First-principles data

Er3Cu4Ge4 (Immm, No. 71), (011) facet
functional: DFT (r2SCAN)
E_ad (intact H2, r2SCAN): -0.25 eV

Mg-MOF-74 with Mn substituted at 2 of the six metal sites and Cl on the linker rings
functional: our DFT code (PBE-D4)
−ΔE_ads(PH3): 74.6 kJ mol⁻¹
mass per unit volume: 1.22 g/cm³
maximum diameter of a sphere that can be included: 9.97 Å
restricting pore diameter: 8.5 Å

Si: silicon with 1 B and 1 F added, and 3 Si removed, in charge state −1, structure 54a8fd
functional: our DFT code (PBEsol)
energy relative to the starting structure: -0.55 eV

HfO2: polar orthorhombic HfO2 with 1 Al, 1 La and 1 O added, and 2 Hf removed, in charge state −2, structure c0a708
functional: our DFT code (PBEsol)
energy relative to the starting structure: -0.76 eV

Ni6InSb (I4/mmm, No. 139)
functional: DFT (r2SCAN)
maximum local moment m_max: 0.41 Bohr magnetons
volume magnetization μ_0M: 0.11 T
absolute value of the spin polarization at E_F: 48 %
ferromagnetic stabilization energy relative to the lowest competing magnetic order: 11 meV per magnetic atom

HgBe2F6 (C2/c)
functional: hybrid DFT (HSE06)
theoretical bandgap energy: 5.24 eV

tetragonal bismuth(III) oxyiodide (P4/nmm, No. 129)
functional: HSE06+D3
cell volume per atom: 23.2 Å³ per atom
measured: volume = 24.16 Å³/atom (diffraction)

crystal of GaAs strained to +0.6% and doped with 1×10¹³ germanium atoms per cubic centimeter
functional: VASP (r2SCAN)
dopant ionisation energy: 24.7 meV
r_rms: 3.82 nm
freezeout temperature: 32.9 K

GaAs–GaP alloy (50% GaP) doped with Zn to 10^18.25 cm⁻³, grown at 600 °C, anion share 0.57 and a hydrogen partial pressure of 10^−1 bar, with a post-growth anneal at 550 °C
functional: our DFT code (r2SCAN)
log10 of the free hole concentration p in cm⁻³: 18.14
log10 of the solubility limit in cm⁻³: 20.07
supersaturation Δμ: -0.660 eV

NaAg2BiCl6 (R-3, No. 148)
functional: r2SCAN+rVV10
m_h* along the heaviest direction: 4.95 m₀
energy separation between the highest and second-highest valence bands at the VBM k-point: 0.20 eV
minimum interband spacing to the next-higher band over near-edge electron states: 0.24 eV
minimum splitting between the top two valence bands near the VBM: 0.06 eV

Cs2LiScBr6 (P-3m1)
functional: r2SCAN+rVV10
net spin moment: 0.00 μB per atom

K2TaAsO6 (Fm-3m, No. 225)
functional: DFT (r2SCAN)
net spin moment: 0.00 μB per atom

Nb5Te4 (I4/m)
functional: DFT (r2SCAN)
E_form: -0.44 eV per atom

three-coordinated fluorine with a neighboring tin atom in a 5 nm HfO2 dielectric with a 3.4 nm SiO2 underlayer
functional: hybrid DFT (HSE06)
E_b: 0.0297 eV

rutile chromium(IV) oxide (P4_2/mnm, No. 136), neutral oxygen vacancy defect, O-rich
functional: r2SCAN+U
formation energy: 2.52 eV

La3Th2C3 (R-3m, No. 166)
functional: r2SCAN+rVV10
remark: the magnetic order is undecided
net spin moment: 0.00 μB per atom

TlPb2BrCl6 (P2_1/m, No. 11), (001) facet
functional: band alignment in G0W0 (on r2SCAN's bands)
quasiparticle ionisation energy (IE) from G_0W_0: 8.98 eV
G0W0 electron affinity of the most stable surface: 5.62 eV

YRu2B2 (Fddd), (111) surface
functional: DFT (PBE)
E_surf: 1.81 J/m²

TaC gate on 2.5 nm HfO2 with a 0.5 nm SiO2 interfacial layer, 3 N in the oxygen plane and 1 Mo in the plane of contact
functional: PBEsol rigid separation
ideal work of adhesion: 7.00 J/m²

Li-doped ZnO (10^20.6 cm⁻³) grown at 1300 °C with an anion share of 1
functional: HSE (33% exact exchange) defect energies in mass-action equations
Fermi level at 300 K: 0.521 eV
log10 of the solubility limit in cm⁻³: 20.74
supersaturation Δμ: -0.0245 eV

HfZr2 (Cmcm, No. 63), (110) facet
functional: DFT (r2SCAN)
E_surf: 1.82 J/m²

CsAuF6 (R-3m)
functional: DD-r2SCANH with spin-orbit coupling
DD-r²SCANH direct–fundamental gap difference E_g,dir − E_g: 0.08 eV

TlZrF5 (P2_1/c, No. 14)
functional: DFT (r2SCAN)
cell volume per atom: 15.0 Å³ per atom
measured: volume = 15.10 Å³/atom (diffraction)

RhCu4Zn (Cmmm)
functional: DFT (PBE)
net spin moment: 0.00 μB per atom

TiV2Fe5Ge2 (R-3m, No. 166)
functional: DFT (r2SCAN)
maximum local moment m_max: 2.11 Bohr magnetons
volume magnetization μ_0M: 0.00 T
absolute value of the spin polarization at E_F: 0.0 %
ferromagnetic stabilization energy relative to the lowest competing magnetic order: -68 meV per magnetic atom

slab of platinum on palladium (111) subjected to −1.5 percent strain
functional: VASP (RPBE)
d-band centre (ε_d): -1.97 eV
lowest swap energy with the first subsurface layer: 0.04 eV
signed deviation of OH from the scaling relation: 0.31 eV
oxygen reduction reaction (ORR) overpotential: 0.526 V
hydrogen evolution overpotential: 0.20 V

MgMoN2 (P6_3/mmc, No. 194)
functional: DFT (r2SCAN)
E_form: -1.07 eV per atom

BaPdZn (P6_3/mmc, No. 194)
functional: DFT (r2SCAN)
theoretical bandgap energy: 0.00 eV

Na2ThP2 (P-3m1), face: (0 0 1)
functional: DFT (r2SCAN)
⟨γ⟩_Wulff: 0.39 J/m²
percentage area of the main crystallographic form in the equilibrium habit: 51 %
ECS flatness: 2.46
degree of elongation of the equilibrium particle shape: 1
ECS sphericity: 0.74
nanoparticle formation energy (size 5 nm): -0.951 eV per atom

Nb-doped WSe2 (10^20.7 cm⁻³) grown at 600 °C with an anion share of 0.7
functional: VASP (PBEsol with hybrid band edges)
remark: an upper limit
base-10 logarithm of the compensating charge per cubic centimeter: 12

Na3TaI2F6 (P-1, No. 2), (001) facet
functional: r2SCAN+rVV10
E_surf: 0.22 J/m²

Sm2Bi4O9 (P2, No. 3)
functional: hybrid DFT (HSE06)
remark: 4f moments left out
net spin moment: 0.00 μB per atom